DFT results

Task: estimate the MACE-MPA-0 (machine-learned potential) result for Mg2Zr3Cu (P4/mmm).
Answer: E_form 0.02 eV atom⁻¹

Task: estimate the DFT (LDA) result for Ti2HfVGe2 (P-4m2).
Answer: DOS near EF (about ±0.2 eV) 0.831 states/eV per atom

Q: What does DFT-PBEsol give for NiFe3 (Pmmm) (remark: doubtful)?
A: The volume is 10.4 A^3/atom.

Task: estimate the CHGNet 0.3.0 (machine-learned potential) result for Zn4O3S (I-42m) (at p = 8 GPa).
Answer: volume 13.3 A^3/atom

Q: What does DFT-PBEsol give for SrMgCu2Ag2 (P-3m1) (cell parameters taken from SrMgCu2Zn2)?
A: The DOS near EF (about ±0.2 eV) is 0.366 states/eV per atom.

Task: estimate the DFT (r2SCAN) result for MgZnSn (F-43m).
Answer: volume 21.6 A^3/atom

Task: estimate the hybrid DFT (HSE06) result for AuCd2AlS4 (I-42m).
Answer: volume 23.1 A^3/atom

Task: estimate the PET-OMat-S (machine-learned potential) result for CaLa2PtAl3Ge2 (Amm2).
Answer: volume 22.1 A^3/atom

Task: estimate the DFT-PBEsol result for Ba2Mg2SeS3 (Pmm2) (+1% [001] uniaxial strain).
Answer: volume 25.5 A^3/atom

Task: estimate the DFT (r2SCAN) result for MoSi2-type Ti2Pd (+1.5% (110) biaxial strain) (remark: without LO-TO splitting).
Answer: highest phonon wavenumber at q = 0 (without LO–TO splitting) 311 1/cm

Task: estimate the hybrid DFT (HSE06) result for HfZrTi2Nb2N6 (Amm2).
Answer: E_form -1.55 eV atom⁻¹

Task: estimate the MS-PBEl result for NbRh3Al2 (P4/mmm).
Answer: volume 14.0 A^3/atom

Task: estimate the DFT-PBEsol result for SrZn2P (I-4m2) (on the lattice of SrAu2P).
Answer: in-plane ρλ product 17.41 10⁻¹⁶ Ω m² and out-of-plane (c-axis) ρλ product 26.64 10⁻¹⁶ Ω m²

Task: estimate the SCAN result for Ti4CuAgAl6 (C2/m) (remark: doubtful: it includes the strain energy of another functional's geometry).
Answer: E_form -0.41 eV atom⁻¹

Task: estimate the r²SCAN+rVV10 result for β-lead(II) oxide (Pbcm).
Answer: length of lattice vector a 5.930 Å, b lattice parameter 5.509 Å, c lattice constant 4.706 Å, crystallographic density Dx 9.643 g/cc and ⟨dNN⟩ 2.226 Å
Experimentally, PbO (Pbcm) has a = 5.891, b = 5.489, c = 4.775 Å (diffraction, on the paper's own axes) and a density of 9.56 g/cm³ (massicot (β), synthetic).

Task: estimate the hybrid DFT (HSE06) result for stannite Cu2HgSnTe4.
Answer: computed minimum direct band gap 0.361 eV

Task: estimate the DFT (LDA) result for Pd9Cd2In (P-3m1) (remark: doubtful: it includes the strain energy of another functional's geometry).
Answer: E_form -0.32 eV atom⁻¹

Task: estimate the rVV10 result for ZrTiSn2S2Se6 (Cm) (remark: doubtful: the cell and its end members may not have kept one structure).
Answer: ΔE_mix vs. P3m1 TiSnSSe3 and P3m1 ZrSnSSe3 2.210 meV/atom

Q: What does DFT (r2SCAN) give for ordered In0.4Al0.6N (R3m) (at p = 10 GPa)?
A: The volume change is -5.035 %.

Task: estimate the HSEsol result for zinc telluride (ZnTe) (P6422) (-0.8% [1-100] uniaxial strain).
Answer: computed energy gap 1.29 eV
When unstrained ZnTe (F-43m) is measured, the band gap is 2.26 eV (298 K).

Task: estimate the DFT (LDA) result for In5GaP4As2 (P3m1) (cell parameters taken from In5GaP4Sb2).
Answer: computed energy gap 0.00 eV

Task: estimate the PET-OMAD-S (machine-learned potential) result for Lu4CS3 (I4/mmm).
Answer: second-order elastic constant C44 38.02 GPa, polycrystalline Poisson's ratio ν (Hill average) 0.276, aggregate compressional wave velocity VP 4.284 km/s, vt (polycrystal) 2.383 km/s and Debye temperature ΘD from the average sound velocity 301.2 K

Q: What does Stillinger-Weber (force field) give for Cd3Hg2S4Te (Imm2) (remark: without LO-TO splitting)?
A: The highest phonon wavenumber at q = 0 (without LO–TO splitting) is 374 1/cm.

Task: estimate the optB88-vdW result for Nb3Ag2 (I4/mmm).
Answer: E_form 0.10 eV atom⁻¹